Simulation summary

crystal & symmetry & case & functional & remark & net magnetic moment [μB per atom] & experiment \\
\hline
tetragonal barium iron platinum nitride (Ba2FePtN) & P4/mmm & under 4 GPa pressure & HSE & - & 0.00 & - \\
tetragonal SrRuO3 & I4/mcm & under 4.5 GPa pressure & BEEF-vdW & - & 0.39 & SrRuO3 (orthorhombic distorted perovskite (GdFeO3 type), Pnma) at ambient pressure: saturation moment per atom = 0.28 μB (high-field magnetization) \\
orthorhombic VOF2 & Imm2 & +−+− spin arrangement & r²SCAN+D3(BJ) & - & 0.00 & - \\
hexagonal intermetallic UAuGa & P63/mmc & - & PBEsol+D3(BJ)-ATM & - & 0.88 & - \\
tetragonal intermetallic LaCoZn6 & P4/mmm & - & HSE03 & not the ground state; doubtful & 0.25 & - \\
cubic barium magnesium rhodium oxide (Ba2MgRhO6) & Fm-3m & - & r²SCAN & not the ground state & 0.30 & - \\
trigonal intermetallic TaMoCo4 & P-3m1 & - & rMGGAC & - & 1.29 & - \\
cubic manganese selenide (Mn3Se4) & Fd-3m & - & HSE & - & 0.43 & - \\
tetragonal intermetallic RhCo4Ga5 & P4/mmm & -1% uniaxial deformation along [001] & BEEF-vdW & - & 0.09 & - \\
CoNiAl & P3m1 & - & HSE & doubtful: the cell isn't fully relaxed & 0.86 & - \\
cubic Fe & Fm-3m & +1.5% uniaxial deformation along [111] & r²SCAN & doubtful & 2.85 & unstrained Fe (Im-3m): saturation moment per atom = 2.22 μB (bulk) \\
orthorhombic Cd3MnS3Se & Amm2 & biaxially strained by +1% in the (001) plane & GGA-PBEsol & - & 0.62 & - \\